First-principles data

## AgCo₄Se₈ [I4̄m2]
DFT (PBEsol) results
density of states within about 0.4 eV of the Fermi energy: 0.573 states/eV per atom

## 1T-ZrS2 [P-3m1]
r2SCAN+D3(BJ) results
bulk modulus B: 38 GPa
observed: bulk modulus 32.7 GPa (powder, synchrotron XRD without pressure medium)

## CuPt₂ (100) [Cmcm], 3.8 Å thin film
hybrid DFT (HSE06) results
remark: doubtful: it includes the strain energy of another functional's geometry
surface energy γ: 1.87 J/m^2

## hafnium disilicide, (0001) slab, with a thickness of about 11 Å
DFT (PBEsol) results
lattice parameter a: 4.907 Å
b lattice parameter: 8.499 Å
average nearest-neighbor distance ⟨dNN⟩: 2.605 Å
thickness excluding van der Waals radii: 9.079 Å

## Al₂Au₂Dy [P4/nmm]
MS0 results
density of states within about 0.2 eV of the Fermi energy: 1.322 states/eV per atom
spin polarization ratio near the Fermi energy: -70.16 %
maximum local spin moment: 4.409 μ_B

## Al₅Cu₃Ir₂ [C2/m], Pd-for-Cu substitution (Pd_{Cu}) (10-fold site), 1 of 12 replaced
DFT (PBEsol) results
density of states within about 0.4 eV of the Fermi energy: 0.299 states/eV per atom

## GaMn₃ [P2₁/m], Al-for-Ga substitution (Al_{Ga}), 1 of 8 replaced
DFT (PBEsol) results
remark: doubtful: the cells may be in different spin or electronic states, so their differences needn't come from the stated change
total spin moment ms of the cell: 0.149 μ_B

## AsCNbTa [P6₃mc], W-for-Ta substitution (W_{Ta}), 1 of 8 replaced
DFT (PBEsol) results
density of states within about 0.4 eV of the Fermi energy: 0.357 states/eV per atom

## molybdenum phosphide (110) [I4₁md], 5.6 Å thin film
DFT (r2SCAN) results
density of states within about 0.2 eV of the Fermi energy: 1.020 states/eV per atom

## Rh3S8 [R-3], Se substituting for S (4-fold site), 1 in 24
DFT (r2SCAN) results
substitutional energy: 0.22 eV

## CoCu₂RuTi₄ (110) [P4mm], 4.3 Å thin film
DFT (PBEsol) results
workfunction: 4.32 eV

## CaLaN4 [C2], neutral N interstitial, 24-atom cell, from the pure elements
hybrid DFT (HSE06) results
remark: doubtful: it includes the strain energy of another functional's geometry
ΔEf: 1.68 eV